Sc2InGa2N5 [C2/m] was studied in DFT (PBEsol), where its one-third of the trace of the high-frequency dielectric tensor equals 9.195 and its zero-frequency electronic refractive index (directional average) equals 3.032.

Within DFT (PBEsol), Al3RhRu2 [P4/mmm, no. 123] is found to have a DOS within ~0.2 eV of E_F of 0.612 states/eV per atom.

Within BEEF-vdW, BaPdAlSi2 [I-4m2] is found to have a mean atomic volume of 20.4 Å³ per atom.

Sc2Te2Se [Cc] (+1.5% shear strain between [010] and [001]) was studied in rSCAN, where its theoretical minimum direct energy gap equals 0.819 eV.

Al6WO12 [R-3] was studied in SCAN+rVV10, where its harmonic mean of the directional hole effective masses equals 1.000 m₀.

Within rev-vdW-DF2, AuMg3N [Pm-3m, no. 221] is found to have a heat of formation of -0.60 eV atom⁻¹.

Within r2SCAN+D3(BJ)-ATM, Mg4S5O3 [R3, no. 146] is found to have an ε(0) of 10.7.

Within r2SCAN meta-GGA, SnInY6C2 [Fm-3m, no. 225] (on the lattice of Y6SnGeC2) (remark: without LO-TO splitting) is found to have a highest-frequency Γ mode without LO–TO splitting of 509 cm-1.

GaCd2AgTe4 [Pmn2_1, no. 31] was studied in DFT (PBEsol), where its m_e* equals 0.05 m₀.

Within DFT-LDA, Na3LiZr2Se6 [C2/m] (remark: doubtful: it includes the strain energy of another functional's geometry) is found to have a heat of formation of -1.31 eV atom⁻¹.

Within r2SCAN meta-GGA, MoTi3Si4 [Pmm2] is found to have a heat of formation of -0.41 eV atom⁻¹.

Pd2InAu [Pmm2, no. 25] was studied in HSE06 hybrid DFT, where its v_t (polycrystal) equals 1.424 km/s and its Debye temperature (elastic) equals 186.9 K.

Within SevenNet-0 (machine-learned potential), ZnMn3Te4 [R3m] (remark: not the ground state) is found to have a second-order elastic constant C44 of 5.99 GPa, a Hill-averaged Poisson ratio of 0.396, a longitudinal sound speed in the polycrystalline material of 3.245 km/s, a v_t (polycrystal) of 1.345 km/s and a Debye temperature (elastic) of 143.3 K.

Ag5Ti [P4/mmm, no. 123] (on the lattice of ZrAg5) was studied in HSE06 hybrid DFT, where its DOS within ~0.2 eV of E_F equals 0.358 states/eV per atom, its spin polarization around the Fermi energy equals 8.50 % and its maximum site-projected spin moment equals 1.212 μB.

Within vdW-DF2, SnSe2 [I-42d, no. 122] (-1.5% uniaxial strain along [110]) (remark: doubtful: it relaxed to a cell whose proportions differ from the given one's by over 8%; without LO-TO splitting) is found to have a highest-frequency Γ mode without LO–TO splitting of 205 cm-1.

orthorhombic tridymite (SiO2) [C222_1, no. 20] (-0.5% biaxial strain in the (001) plane) was studied in non-SCC DFTB (tight binding), where its mean atomic volume equals 13.8 Å³ per atom. Experiment gives unstrained SiO2 (C2221) a volume of 15.08 Å³/atom (diffraction).

TaGa2AsO8 [Cmmm, no. 65] (-1.2% biaxial strain in the (010) plane) was studied in DSH+SOC, where its theoretical E_g equals 4.35 eV.

Within r2SCAN meta-GGA, CuAu-ordered AlCuS2 (at 3 GPa) is found to have a theoretical minimum direct energy gap of 2.167 eV. As measured, AlCuS2 (I-42d) at ambient pressure has a band gap of 3.5 eV (optical absorption and thermoreflectance).

Within r2SCAN meta-GGA, Pt2YCa [P4/mmm, no. 123] (-0.75% uniaxial strain along [001]) (remark: without LO-TO splitting) is found to have a highest-frequency Γ mode without LO–TO splitting of 238 cm-1.

Ir4Bi3SbP4 [P1] was studied in PET-OMat-S (machine-learned potential), where its mean atomic volume equals 20.0 Å³ per atom.

Within DFT (PBEsol), BeRb2O2 [I4/mmm, no. 139] is found to have an ε(0) of 7.3.

WMoNaCs3O8 [P3m1, no. 156] (-0.5% biaxial strain in the (0001) plane) was studied in r2SCAN meta-GGA, where its perpendicular strain ε_⊥ along the (0001) normal equals 0.128 %.

Within optB88-vdW, β-Sn [I4_1/amd, no. 141] is found to have a lowest zone-center optical phonon frequency (negative if imaginary) of 43.84 cm-1.

Within r2SCAN+D3(BJ)-ATM, ZnGa2GeO6 [R3, no. 146] is found to have a m_e* of 0.25 m₀.

PtSi [Pm-3m] (on the lattice of RuSi) was studied in DFT-LDA, where its DOS within ~0.2 eV of E_F equals 0.262 states/eV per atom and its mean Fermi velocity ⟨v_F⟩ equals 11.35 10⁵ m/s.

Within r2SCAN meta-GGA, TiBa3Se5 [I4/mcm, no. 140] is found to have a m_e* of 2.40 m₀.

Co2RhNb [P4/mmm, no. 123] was studied in SG4, where its DOS within ~0.2 eV of E_F equals 0.856 states/eV per atom, its mean Fermi velocity ⟨v_F⟩ equals 3.127 10⁵ m/s, its orientationally averaged unscreened plasma frequency equals 4.803 eV, its ω_p (basal plane) equals 4.729 eV, its Drude plasma frequency for light polarized along c equals 4.948 eV and its direction-averaged resistivity scaling figure of merit (ρ_0λ) equals 9.186 10⁻¹⁶ Ω m².

Zn2CdBeO4 [R3m, no. 160] was studied in DFT (PBEsol), where its mean atomic volume equals 11.4 Å³ per atom.

Within DFT (PBEsol), Sn2Cu [I4/mcm, no. 140] (on the lattice of AgSn2) is found to have an average nearest-neighbor distance of 2.919 angstrom and a mean Cu-site bond distance (CN = 10) of 2.936 angstrom.

Within MACE-MPA-0 (machine-learned potential), GaBiAg2S4 [I-4, no. 82] (remark: without LO-TO splitting) is found to have a highest-frequency Γ mode without LO–TO splitting of 284 cm-1.

Within PBEsol+D3, PNO2F6 [Cmmm, no. 65] (at 1.5 GPa) (remark: doubtful: it relaxed to a cell whose proportions differ from the given one's by over 8%) is found to have a mean atomic volume of 10.5 Å³ per atom.

Within MACE-MPA-0 (machine-learned potential), NbTaV2C4 [Pmm2, no. 25] is found to have a heat of formation of -0.49 eV atom⁻¹.